compound  space group  system  functional  remark  result  experiment
rhombohedral C3H12GaN  R3m, rhombohedral  -  r2SCAN+D3(BJ)  doubtful: two programs disagree under rVV10  lowest zone-center optical phonon frequency (negative if imaginary) -34.84 cm⁻¹  -
tetragonal Rh2Fe3  I4/mmm, tetragonal  -  r²SCAN  -  ρ 9.465 g cm⁻³; average nearest-neighbor distance ⟨dNN⟩ 2.554 angstrom; a 2.953 angstrom; c 15.02 angstrom; average distance from the Fe site to its 12 nearest neighbors 2.693 angstrom  -
KNaF2  R-3m  -  r²SCAN  without LO-TO splitting  highest-frequency Γ mode without LO–TO splitting 497 cm⁻¹  -
tetragonal Li2PbGeS4  I-42m, tetragonal  -  PET-MAD-S 1.6 (machine-learned potential)  -  mean atomic volume 21.0 Å^3/atom  -
Ru  Fmm2  -  PET-OMAD-S (machine-learned potential)  -  mean atomic volume 13.5 Å^3/atom  Ru (P63/mmc): volume 13.57 Å³/atom (diffraction)
RhB  P-6m2  -  HSE  -  calculated bandgap 0.00 eV  -
ScTi  P-6m2  1 + 1 superlattice  HSE  -  density of electronic states g(E) within roughly 0.4 eV on either side of the Fermi level 0.871 states/eV per atom  -
MgPd3Pt2  P-3m1  -  GAM  -  enthalpy of formation -0.24 eV per atom  -
monoclinic LaIn2BiS4  P2/m, monoclinic  -  r²SCAN  -  electron effective mass 0.21 m_e  -
orthorhombic ZnGe  Cmc21, orthorhombic  -  r²SCAN  -  mean atomic volume 20.0 Å^3/atom  -
In4GaAl3As8  P-4m2  -  PET-OMat-S (machine-learned potential)  -  mean atomic volume 26.4 Å^3/atom  -
CuAu-ordered copper indium disulfide  P-4m2, tetragonal  biaxial ε∥ = +1%, (100) plane  BEEF-vdW  -  mean atomic volume 22.6 Å^3/atom  unstrained CuInS2 (I-42d): volume 21.22 Å³/atom (diffraction)
tetragonal ordered Cs1.5Rb0.5N3I  P4, tetragonal  -  GGA-PBEsol  doubtful  directionally averaged hole effective mass (harmonic mean) 1.414 m_e  -
tetragonal BaMg2Si2  I4/mmm, tetragonal  -  r²SCAN  doubtful  intrinsic resistivity at 300 K 66.5 uOhm cm  -
NaTlCdSe2  C2/m  -  r²SCAN  -  enthalpy of formation -0.82 eV per atom  -
tetragonal SrNiGaGe2  I4mm, tetragonal  -  r2SCAN+rVV10  -  enthalpy of formation -0.50 eV per atom  -
tetragonal YCo2Ge2  I4/mmm, tetragonal  -  r²SCAN  -  intrinsic resistivity at 300 K 15.2 uOhm cm  -
monoclinic Pd2AuSn2  C2/m, monoclinic  -  HSE12s  -  calculated bandgap 0.00 eV  -
cubic LiLuNiSn  F-43m, cubic  biaxial ε∥ = +1%, (001) plane  HSE  without LO-TO splitting  highest-frequency Γ mode without LO–TO splitting 376 cm⁻¹  -
orthorhombic Cs2SiP2  Ibam, orthorhombic  -  GGA-PBEsol  -  mean atomic volume 32.0 Å^3/atom  volume 32.66 Å³/atom (diffraction)
tetragonal dilithium oxide  P42/mnm, tetragonal  biaxial ε∥ = -1.2%, (110) plane  GGA-PBEsol  -  mean atomic volume 9.2 Å^3/atom  unstrained Li2O (Fm-3m): volume 8.22 Å³/atom (diffraction)
trigonal TaNb2Si3C6  P3m1, trigonal  at the lattice parameters of TaTi2Si3C6  HSE  -  calculated bandgap 0.00 eV  -
rhombohedral Ca2HgO3  R-3m, rhombohedral  -  GGA-PBEsol  -  enthalpy of formation -2.21 eV per atom  -
Sr4SeTe3  Cmmm  -  WC  -  directionally averaged hole effective mass (harmonic mean) 0.334 m_e  -